Simulation summary

When Te2MoO9 (Cmmm) is calculated with TPSS, the electron band mass is 0.36 m0.
When cubic Sn2HfTiO6 (Fm-3m) is calculated with LDA, the directionally averaged hole effective mass (harmonic mean) is 0.352 m0.
When trigonal SnSi4C5 (P3m1) is calculated with PBEsol (remark: doubtful: it includes the strain energy of another functional's geometry), the ΔHf is 0.05 eV per atom.
We ran r²SCAN on tetragonal SrZn2Ge2 (I4/mmm) and found that its average volume per atom is 20.3 Å³/atom.
We ran PBE on orthorhombic CdMnTe2 (Cmmm) and found that its unit cell dimension a is 8.425 Å, its unit-cell parameter b is 11.96 Å, its cell parameter along the c axis is 4.190 Å, its density is 6.646 g/cm^3, its mean nearest-neighbor separation is 2.971 Å and its shortest Mn nearest-neighbour distance is 2.971 Å.
When a nanosheet of WSSe is calculated with PBEsol, the ionisation energy is 5.37 eV.
When tetragonal Sn2HfZrO6 (P4/mmm) is calculated with PBE0@PBE, the calculated bandgap is 3.42 eV.
We ran PBE0@PBE on Si2CN4 (Aea2) and found that its calculated bandgap is 6.48 eV.
We ran mBJ on RbBe2BO3F2 (R32) (-2% uniaxial strain along [0001]) and found that its calculated minimum direct band gap is 9.881 eV. When unstrained RbBe2BO3F2 (R32) is measured, the optical gap is 7.75 eV (UV absorption edge).
We ran PET-OMat-S (machine-learned potential) on rhombohedral BiInN2 (R-3m) and found that its softest optical mode frequency at q = 0 (negative if unstable) is 24.29 cm⁻¹.
When monoclinic Ga4B3P7 (Cm) is calculated with PET-OMat-S+D3(BJ) (machine-learned potential), the average volume per atom is 16.0 Å³/atom.
When tetragonal Tl2CrMnCl6 (P4/mmm) is calculated with RPBE, the density of states within about 0.2 eV of the Fermi energy is 0.092 states/eV per atom, the spin polarization near EF is 99.12 % and the maximum spin magnetic moment on a single atom is 4.445 μ_B.
When tetragonal Mg2SSe (P-4m2) ((001) biaxial strain, ε = +2.4%) is calculated with LDA, the strain energy per atom is 3.288 meV per atom and the half-trace of the in-plane stress tensor (compression negative) is 0.936 GPa.
When CsCl (P63/mmc) is calculated with PBEsol, the average volume per atom is 50.3 Å³/atom. Experiment gives CsCl (Pm-3m) a volume of 35.04 Å³/atom (diffraction).
When a sheet of Ta3NbS8 is calculated with PET-MAD-S 1.6 (machine-learned potential), the softest optical mode frequency at q = 0 (negative if unstable) is 79.57 cm⁻¹.
We ran PBE on HfSnO4 (C2/m) (on the lattice of HfTiO4) and found that its calculated bandgap is 3.39 eV.
When wurtzite aluminum antimonide ((0001) biaxial strain, ε = +0.8%) is calculated with HSE06@PBE, the calculated minimum direct band gap is 1.468 eV. When unstrained AlSb (phase not stated) is measured, the smallest direct gap is 2.3 eV (0 K, at zone centre).
When Sn3Si4Ge7 (R3m) (+1.6% biaxial strain in the (0001) plane) is calculated with PBE, the strain along the (0001) plane normal is -0.591 %.
We ran PET-OMAD-S (machine-learned potential) on NiAs-type molybdenum mononitride (P63/mmc) ((0001) biaxial strain, ε = -1%) and found that its average volume per atom is 9.6 Å³/atom. Measurements on unstrained MoN (P63mc) find a volume of 10.01 Å³/atom (diffraction).
We ran r²SCAN on tetragonal CdMn2SiO5 (P4/nmm) and found that its total magnetic moment per atom is 0.00 Bohr magnetons per atom.
We ran r2SCAN+D3(BJ) on monoclinic CuGaCl4 (P2/m) (remark: doubtful) and found that its directionally averaged hole effective mass (harmonic mean) is 5.235 m0.
We ran revPBE on rhombohedral Li4Au2CdSn (R3m) and found that its average volume per atom is 18.0 Å³/atom.
We ran PBE+D3(BJ) on cubic rubidium cadmium fluoride (Pm-3m) and found that its static k value is 14.2.
When trigonal Al2Mo (P-3m1) is calculated with RPBE, the ΔHf is -0.14 eV per atom.
When hexagonal TiGeC2 (P63mc) ((0001) biaxial strain, ε = +1.6%) is calculated with PET-OMat-S+D3(BJ) (machine-learned potential) (remark: without LO-TO splitting), the top zone-centre optical mode is 735 cm⁻¹.
When A15 Mo3Al ((001) biaxial strain, ε = -1.2%) is calculated with PBE, the density of states within about 0.2 eV of the Fermi energy is 0.424 states/eV per atom.
We ran PBE on rhombohedral MnVO3 (R-3) (remark: doubtful) and found that its density of states within about 0.2 eV of the Fermi energy is 0.392 states/eV per atom and its spin polarization near EF is -90.73 %.
When wurtzite cadmium sulfide (+2.25% shear deformation between [11-20] and [0001]) is calculated with r²SCAN, the softest optical mode frequency at q = 0 (negative if unstable) is 42.35 cm⁻¹.
When tetragonal CaZnZr2O6 (P4/mmm) is calculated with MACE-MPA-0 (machine-learned potential) (remark: without LO-TO splitting), the top zone-centre optical mode is 748 cm⁻¹.
We ran PBEsol on trigonal InGaAl2N4 (P3m1) and found that its softest optical mode frequency at q = 0 (negative if unstable) is 82.63 cm⁻¹.
We ran PBEsol on tetragonal HfTaGe2 (P4/mmm) and found that its elastic stiffness coefficient c13 is 40.45 GPa, its elastic stiffness coefficient c33 is 360.7 GPa, its elastic stiffness coefficient c44 is 30.25 GPa, its polycrystalline Poisson's ratio ν (Hill average) is 0.313, its polycrystalline longitudinal sound velocity is 4.478 km s⁻¹ and its vt (polycrystal) is 2.337 km s⁻¹.
When ScTiCo4 (F-43m) (on the lattice of ScZrCo4) is calculated with PBE (remark: doubtful), the calculated bandgap is 0.00 eV.